Within DD-r²SCANH with spin-orbit coupling, Hg₃Te₂I₂ (C2) is found to have a calculated electronic band gap of 2.2 eV. Measurements on Hg3Te2I2 (C2/c) find a band gap of 1.93 eV (direct). Within HSE06 hybrid DFT, BeBrCl (Cmmm) is found to have a calculated electronic band gap of 6.8 eV. Within a learned potential, quasi-harmonic to first order, on a structure that the potential relaxed and DFT didn't, Rh3Sn7 (Im-3m) is found to have a direction-averaged linear CTE at room temperature (MLIP) of 11.8 ppm/K, a mean linear thermal expansion coefficient from 300 to 1000 K predicted by a machine-learning potential of 12.2 ppm/K, a Grüneisen parameter γ at room temperature (MLIP) of 2.09, a thermal pressure coefficient at room temperature from a machine-learning potential of 4.09 MPa/K, a linear thermal expansion coefficient along the a axis at room temperature from a machine-learning potential of 11.8 ppm/K and an α_b (300 K, MLIP) of 11.8 ppm/K. Within r²SCAN+rVV10, silicon dibromide (Pnma) is found to have a density ρ of 3.37 g cm⁻³, an energy relative to competing phases of 36 meV/atom and an atomisation energy per atom of 3.30 eV/atom. PdPt₂CdGa₂ (Cmmm) was studied in r2SCAN meta-GGA, where its magnetization M equals 0.0 μB/atom. Within r2SCAN meta-GGA, Na₆SnSb (P-3m1) (element: Sn) is found to have a maximum isomer shift difference Δδ between ¹¹⁹Sn sites of 0.00 mm/s and a quadrupolar splitting (QS) of tin-119 of 1.47 mm/s. CuAlP₄ (P4₁) was studied in r2SCAN meta-GGA, where its optical permittivity ε_opt equals 10.44, its wavenumber of the lowest optical phonon at the Γ point equals 66 cm⁻¹ and its highest optical phonon frequency for q → 0 including the nonanalytic term equals 483 cm⁻¹. Within optB86b-vdW, mercuric bromide (Cmc2₁) is found to have a magnetization M of 0.0 μB/atom. Within r²SCAN, from the optical spectrum, ScPtZn (Pnma) is found to have an ω_p,intra of 3.98 eV. CsYZnTe₃ (Cmcm) was studied in HSE06 hybrid DFT, where its calculated direct band gap equals 2.18 eV. SrCaSi (Pnma) was studied in r2SCAN meta-GGA, where its density ρ equals 2.85 g cm⁻³, its energy relative to competing phases equals -19 meV/atom and its atomisation energy per atom equals 3.40 eV/atom. Within HSE06+D3, zirconium trichloride (C2/m) is found to have an average volume per atom of 25 Å3/atom. Within r²SCAN+rVV10, ThSbN (I4/mmm) is found to have a density of states at the Fermi energy of 0.178 per eV per atom. CaSmCuCoO₆ (R3) was studied in r2SCAN meta-GGA, where its density ρ equals 6.41 g cm⁻³ and its energy relative to competing phases equals 49 meV/atom. RaBaPb2 (Amm2) was studied in r2SCAN meta-GGA, where its magnetization M equals 0.0 μB/atom. thorium nitride bromide (P4/nmm) was studied in optB86b-vdW, where its formation energy from the elements equals -2.1 eV/atom. Y₄SiS₃ (I4/mmm) was studied in linear response in PBEsol, where its electron-phonon coupling constant λ equals 0.30. Within r2SCAN meta-GGA, lithium magnesium germanate (Pmn2₁) is found to have a calculated direct band gap of 4.76 eV. As measured, Li2MgGeO4 (Pmn21) has a band gap of 5.47 eV (orthorhombic Pmn2_1, powder, 300 K, diffuse reflectance spectroscopy). Within r2SCAN meta-GGA, SrLaNi4As2P2 (P4/mmm) is found to have a B_0 of 77 GPa. Within r2SCAN meta-GGA, V₃IrBe₄ (Im-3m) is found to have a calculated electronic band gap of 0.0 eV. stishovite (silica) was studied in r2SCAN meta-GGA, where its calculated electronic band gap equals 6.5 eV. In experiments on it, the optical gap is 8.75 eV (single crystal, 290 K, optical absorption threshold). Within r²SCAN+rVV10, Cs2Sn2O3 (I213) is found to have a calculated electronic band gap of 1.7 eV. Within HSE06, on the structure from r²SCAN, of the electrons alone, at long wavelengths, molybdomenite (lead selenite) is found to have a birefringence at the HSE06 level of 0.120 and a refractive index from the HSE06 hybrid functional of 2.030. In the lab, it shows a refractive index of 2.14 (mineral optics). BaSiN₂ (Cmce) was studied in DFT-LDA, where its magnetization M equals 0.0 μB/atom.